crystal; symmetry; case; theory; remark; result; observed
ZrTe2; P-3m1, #164; in the unit cell of TiTe2; PBE+D3(BJ); doubtful; product of resistivity and electron mean free path along the c direction 44.90 10⁻¹⁶ Ω m²; -
Be2Zn2STe3; Cm, #8; -; PET-OMAD-S (machine-learned potential); -; bulk modulus K 59 GPa; -
Mo4IrPt3; Pmm2, #25; biaxial ε_∥ = -2.25%, (001) plane; DFT (LDA); -; "lattice constant a 2.647 Å; lattice parameter b 4.307 Å; lattice parameter c 9.853 Å; theoretical density 17.17 g/cm^3; mean NN distance 2.647 Å; shortest center-to-vertex distance in the Mo coordination polyhedron 2.647 Å"; -
WSi2; P4/mmm, #123; in the unit cell of FeSi2; DFT-PBEsol; -; D(E) averaged from about 0.2 eV below to about 0.2 eV above E_F 0.585 states/eV per atom; -
WTeCrMoO12; P4, #75; -; DFT-HSE06; doubtful: the step to a band edge, which was taken from another method's bands, may not hold here; computed E_g^dir 1.319 eV; -
In; Fm-3m; -; DFT-PBE; -; "theoretical density 6.947 g/cm^3; mean NN distance 3.386 Å; lattice constant a 4.788 Å; mean In-site bond distance (CN = 12) 3.386 Å"; In (face-centred tetragonal, I4/mmm): density 7.31 g/cm³ (293 K)
ZrGeSb; P4/nmm, #129; -; DFT-PBEsol; -; "lattice constant a 3.782 Å; lattice parameter c 8.594 Å; theoretical density 7.718 g/cm^3; mean NN distance 2.822 Å; shortest center-to-vertex distance in the Zr coordination polyhedron 2.861 Å; largest Zr–ligand distance in the first coordination shell 3.099 Å"; -
NiCu3; Pmmm, #47; biaxial ε_∥ = -3.6%, (001) plane; AM05; -; "D(E) averaged from about 0.2 eV below to about 0.2 eV above E_F 0.500 states/eV per atom; ⟨v_F⟩ 5.091 10⁵ m/s"; -
La2ScAlO6; P4/mmm, #123; at 4.5 GPa; DFT-PBE; -; V/N 12.1 Å3/atom; -
Pt2ZrTiS8; -; ultrathin sheet, in the unit cell of Hf2ZrTiS8; DFT-PBEsol; -; hole effective mass m_h* harmonically averaged over directions 0.316 mₑ; -
CdHg2SeTe2; P3m1; -; PET-MAD-S 1.6 (machine-learned potential); -; ΔH_f -0.34 eV per atom; -
NaCl-type BaSe; -; -; GW (G₀W₀@PBE); -; computed E_g^dir 3.402 eV; smallest direct gap 3.66 eV (NaCl structure, 2 K, at X)
wurtzite CuCl; P63mc, #186; biaxial ε_∥ = -1%, (0001) plane; PET-OMat-S (machine-learned potential); -; "elastic strain energy 0.720 meV/atom; average in-plane stress (tensile positive) -0.591 GPa"; -
3C-SiC; F-43m; +3% biaxial strain in the (001) plane, other dimensions held; non-SCC DFTB (tight binding); without LO-TO splitting; highest optical phonon frequency at Γ 550 cm⁻¹; unstrained SiC (3C (zinc blende), F-43m): highest zone-centre phonon 797.5 cm⁻¹ (292 K, FTIR reflectance)
WMo3Se2Te6; P3m1, #156; -; rVV10; -; "lattice constant a 3.535 Å; lattice parameter c 27.98 Å; theoretical density 7.652 g/cm^3; mean NN distance 2.705 Å"; -
Y2Ru3Ni; R-3m, #166; biaxial ε_∥ = +1%, (11-20) plane; DFT-PBEsol; -; (11-20) out-of-plane strain -1.076 %; -
CsAgFCl; P4/mmm, #123; -; PET-MAD-S 1.6 (machine-learned potential); -; ΔH_f -1.47 eV per atom; -
HfWZr2Si4; Pm, #6; under uniaxial strain of -2% in the [010] direction; PET-OMAD-S (machine-learned potential); -; V/N 16.1 Å3/atom; -
InGaAsSb; Pm; -; DFT-PBEsol; -; "theoretical density 5.581 g/cm^3; mean NN distance 2.569 Å; lattice constant a 6.102 Å; lattice parameter b 4.304 Å; lattice parameter c 8.638 Å; lattice parameter β (conventional cell) 90.04 °"; -
NbReS2Se2; P-6m2, #187; -; rev-vdW-DF2; -; V/N 19.8 Å3/atom; -
VSnS4; Imma, #74; -; DFT-PBE; -; "D(E) averaged from about 0.4 eV below to about 0.4 eV above E_F 0.501 states/eV per atom; spin polarization P close to the Fermi level 47.37 %; highest spin magnetic moment among all atomic sites 0.860 μB"; -
GaSe; -; ultrathin sheet; DFT (LDA); -; electron affinity (EA) 4.13 eV; -
Sn3ZnS4; P3m1, #156; -; PW91; -; computed E_g^dir 1.411 eV; -
PdNi; Fd-3m, #227; -; SevenNet-l3i5 (machine-learned potential); -; ΔH_f 0.07 eV per atom; -